According to r2SCAN+rVV10, Zr4Cr3N7 (C2/m, #12) (under uniaxial strain of -3% in the [100] direction) has a net moment of 0.56 μB per atom. At the DFT-PBEsol level, ordered Sn0.3Si0.7 (R3m, #160) (biaxially strained by +1.5% in the (0001) plane) shows a strain normal to the (0001) plane of -0.669 %. At the DFT (LDA) level, MoReTe4 (P-6m2, #187) (pressurized to 3 GPa) (remark: doubtful) shows a largest spin moment on one atom of 0.000 μB. According to DFT-PBEsol, ordered Zr0.5Ti0.5O2 (Cm, #8) (biaxially strained by +1% in the (001) plane) has a volume of 13.4 Å³ per atom. According to DFT-PBE, L10 PdFe (P4/mmm, #123) has a net moment of 1.68 μB per atom. When PdFe (disordered fcc, Fm-3m) is measured, the saturation moment per atom is 1.5 μB (298 K, atomically disordered). At the DFT-PBEsol level, ZrTi2PdSi4 (Pm, #6) (under uniaxial strain of -3% in the [010] direction) shows a lattice constant a of 4.978 Å, a lattice constant b of 3.560 Å, a lattice constant c of 6.936 Å, a density of 5.482 g/cm³, a mean distance to the nearest neighbour of 2.459 Å and a shortest distance from Ti to its first shell of neighbours of 2.519 Å. At the DFT-PBEsol level, vanadium monoselenide (Fm-3m, #225) (relaxed from the rocksalt structure) (remark: not the ground state) shows a density of states within about 0.2 eV of the Fermi level of 1.510 states/eV per atom, a mean Fermi velocity of 2.034 10⁵ m/s, a spin polarisation near the Fermi level of 83.10 % and a largest spin moment on one atom of 2.329 μB. According to GLLB-SC, orthorhombic tridymite (silica) (C2221, #20) has a theoretical band gap of 9.95 eV. Experiment gives SiO2 (phase not stated) a band gap of 9.0 eV (indirect). According to DFT-PBEsol, CuPt-ordered In0.5Ga0.5P (under uniaxial strain of +1% in the [0001] direction) has a mean electron mass of 0.07 electron masses. When In0.5Ga0.5P (partially ordered, R3m) is measured, the electron mass is 0.08 m_e (film, from linear shift of interface free-electron to acceptor line in GaAs/In0.5Ga0.5P heterostructure, magneto-photoluminescence). At the SevenNet-l3i5 (machine-learned potential) level, ordered Si2.5Ge0.5C2 (R3m, #160) (remark: doubtful: it includes the strain energy of another functional's geometry) shows an energy of formation of -0.04 eV per atom. At the DFT-PBEsol level, InGaAsN (I212121, #24) shows a lattice constant a of 5.206 Å, a lattice constant b of 5.410 Å, a lattice constant c of 10.44 Å, a density of 6.176 g/cm³ and a mean distance to the nearest neighbour of 2.160 Å. According to HSE03, In2AlAs3 (I-4m2, #119) has a theoretical band gap of 0.71 eV. According to DFT (r2SCAN), Y2Sc5InN8 (Cmmm) (+2.25% shear strain between [010] and [001]) has a mean distance to the nearest neighbour of 2.282 Å, a shortest distance from Y to its first shell of neighbours of 2.325 Å and a longest distance from Y to its first shell of neighbours of 2.355 Å. According to DFT-PBEsol, CuCdO2 (P3m1, #156) has a density of states within about 0.2 eV of the Fermi level of 0.736 states/eV per atom and a mean Fermi velocity of 1.885 10⁵ m/s. At the DFT (LDA) level, B1 lanthanum monotelluride shows a volume of 32.3 Å³ per atom. In the lab, it shows a volume of 32.91 Å³/atom (diffraction). According to DFT-PBE, Cd2HgS2Se (P3m1, #156) (biaxially strained by -0.8% in the (0001) plane) has a lattice constant a of 4.243 Å, a lattice constant c of 21.07 Å, a density of 5.747 g/cm³, a mean distance to the nearest neighbour of 2.599 Å, a shortest distance from Cd to its first shell of neighbours of 2.571 Å and a longest distance from Cd to its first shell of neighbours of 2.687 Å.